DFT results

Q: What does PW91 give for SiIn (P63mc) (remark: doubtful: it includes the strain energy of another functional's geometry)?
A: The relative energy E_rel (reference: I4̄m2 structure) is 43.71 meV per atom.

Q: What does DFT-LDA give for tetragonal Cd₂SeTe (No. 115)?
A: The C33 is 64.60 GPa and the C44 is 19.69 GPa.

Q: What does SevenNet-0 (machine-learned potential) give for monoclinic GeO₆SiW (No. 3)?
A: The atomic volume is 18.4 A^3/atom.

Q: What does PET-MAD-S 1.6 (machine-learned potential) give for zinc-blende SiGe (F-43m) (+1.5% biaxial strain in the (001) plane)?
A: The atomic volume is 21.8 A^3/atom.

Q: What does r2SCAN meta-GGA give for Pb2Cd2SnTe5 (R3m) (+1.5% biaxial strain in the (0001) plane)?
A: The atomic volume is 32.0 A^3/atom.

Q: What does vdW-DF give for ScBN2 (Pmma)?
A: The m_e* is 0.37 m_0.

Q: What does r2SCAN meta-GGA give for lonsdaleite (carbon)?
A: The atomic volume is 5.7 A^3/atom.
In experiments on C (P63/mmc), the volume is 5.66 Å³/atom (diffraction).

Q: What does DFT (PBE) give for a free-standing 2D crystal of SeTeTi (on the lattice of HfSeTe) (remark: doubtful)?
A: The electronic density of states near the Fermi level (within about 0.2 eV) is 0.245 states/eV per atom.

Q: What does MACE-MPA-0 (machine-learned potential) give for orthorhombic barium zinc oxysulfide (No. 63) (-3% uniaxial strain along [100], other dimensions held)?
A: The energy difference ΔE with respect to the unstrained lattice is 7.023 meV per atom and the σ_uniaxial (tensile > 0) is -3.799 GPa.

Task: estimate the DFT (PBE) result for hexagonal copper rhodium phosphide CuRhP (No. 189).
Answer: calculated band gap E_g 0.00 eV

Q: What does MS2 give for B1 yttrium mononitride?
A: The calculated direct gap E_g,dir is 0.810 eV.
Experimentally, it has a smallest direct gap of 1.45 eV (powder, optical absorption edge).

Q: What does SevenNet-0+D3(BJ) (machine-learned potential) give for stannite Cu2CdSiTe4 (I-42m)?
A: The atomic volume is 27.2 A^3/atom.

Task: estimate the optB88-vdW result for rock-salt indium(III) nitride.
Answer: atomic volume 13.2 A^3/atom
Measurements on InN (P63mc) find a volume of 15.39 Å³/atom (diffraction).

Task: estimate the PET-OMat-S (machine-learned potential) result for Sc5AlN6 (C2/m) (+3% biaxial strain in the (001) plane).
Answer: energy difference ΔE with respect to the unstrained lattice 27.20 meV per atom and mean biaxial stress (tension positive) 12.56 GPa

Task: estimate the SevenNet-0 (machine-learned potential) result for orthorhombic lanthanum yttrium aluminum oxide LaYAl₂O₆ (No. 44) (-4.5% uniaxial strain along [001], other dimensions held).
Answer: energy difference ΔE with respect to the unstrained lattice 25.26 meV per atom and σ_uniaxial (tensile > 0) -17.15 GPa

Q: What does WC give for rhombohedral copper gallium oxide (No. 160) (remark: doubtful: it includes the strain energy of another functional's geometry)?
A: The heat of formation is -1.10 eV per atom.